Computed values

| crystal | space group | system | functional | remark | highest optical phonon frequency at Γ [cm-1] | lab value |
|---|---|---|---|---|---|---|
| rhombohedral Ga₈P₃NAs₄ | R3m | - | DFT-PBEsol | without LO-TO splitting | 428 | - |
| wurtzite boron nitride | - | +2% [0001] uniaxial strain | DFT-r2SCAN | without LO-TO splitting | 1131 | unstrained BN (hexagonal layered (h-BN), P63/mmc): highest zone-centre phonon 1365 cm⁻¹ (powder, Raman spectroscopy) |
| rhombohedral W₃Ta₃Co₇ | R3m | - | PET-OMat-S (machine-learned potential) | without LO-TO splitting | 352 | - |
| C | Fd-3m | - | PET-MAD-S 1.6 (machine-learned potential) | without LO-TO splitting | 1264 | highest zone-centre phonon 1332 cm⁻¹ (diamond, single crystal, Raman) |
| trigonal Sr₂ZrTiS₆ | P-3m1 | - | SevenNet-0 (machine-learned potential) | without LO-TO splitting | 370 | - |
| cubic NaInFe₄O₈ | F-43m | - | MACE-MPA-0 (machine-learned potential) | not the ground state; without LO-TO splitting | 598 | - |
| hcp Ni | P63/mmc | - | EAM (force field) | without LO-TO splitting | 331 | - |
| cubic perovskite cesium lead fluoride | - | +2% biaxial strain parallel to (001) | DFT (LDA) | without LO-TO splitting | 259 | - |
| orthorhombic Ca₃SiSe | Imma | -3% biaxial strain in (001), no Poisson relaxation | MACE-MPA-0+D3(BJ) (machine-learned potential) | without LO-TO splitting | 281 | - |
| rhombohedral ordered Sc₀.₈In₀.₂N | R-3m | - | DFT-PBEsol | without LO-TO splitting | 639 | - |
| Sc2Si2O7 | P21/m | - | DFT-PBEsol | without LO-TO splitting | 1035 | - |
| hexagonal close-packed palladium | - | -2% biaxial strain parallel to (10-10) | PET-OMAD-S (machine-learned potential) | without LO-TO splitting | 238 | - |
| trigonal Al₃PAs₂ | P3m1 | +1.5% biaxial strain parallel to (0001) | DFT-PBEsol | without LO-TO splitting | 421 | - |
| tetragonal Ni₂Cu₂N | P4/mmm | - | SevenNet-0 (machine-learned potential) | without LO-TO splitting | 719 | - |
| tetragonal Fe₃Co₂Pd | P4/mmm | - | PET-OMat-S (machine-learned potential) | without LO-TO splitting | 260 | - |
| AgSn | Pm-3m | - | DFT-PBEsol | without LO-TO splitting | 91 | - |
| tetragonal ordered Hf₀.₅Ti₀.₅O₂ | I-4m2 | -1.6% biaxial strain parallel to (001) | DFT-PBEsol | without LO-TO splitting | 716 | - |
| ilmenite-type magnesium metagermanate | R-3 | - | DFT-r2SCAN | without LO-TO splitting | 714 | highest zone-centre phonon 722 cm⁻¹ (powder, Raman and infrared spectroscopy) |
| CuPt-ordered Ga₀.₅Al₀.₅As | R3m | +1.2% [0001] uniaxial strain | GFN1-xTB (tight binding) | without LO-TO splitting | 319 | - |
| monoclinic Ag₅CuSn₂ | Pm | - | PET-MAD-S 1.6 (machine-learned potential) | without LO-TO splitting | 162 | - |
| trigonal ordered In₀.₅Al₀.₅Sb | P3m1 | +2% [11-20] uniaxial strain | DFT-PBEsol | without LO-TO splitting | 303 | - |
| fluorite-type cobalt disilicide | Fm-3m | +1.2% [111] uniaxial strain | DFT-PBEsol | without LO-TO splitting | 344 | - |
| tetragonal ordered HgS₀.₅Se₀.₅ | P-4m2 | - | DFT-PBE | without LO-TO splitting | 209 | - |
| K4TiSe4 | P-43m | - | PET-OMAD-S (machine-learned potential) | without LO-TO splitting | 333 | - |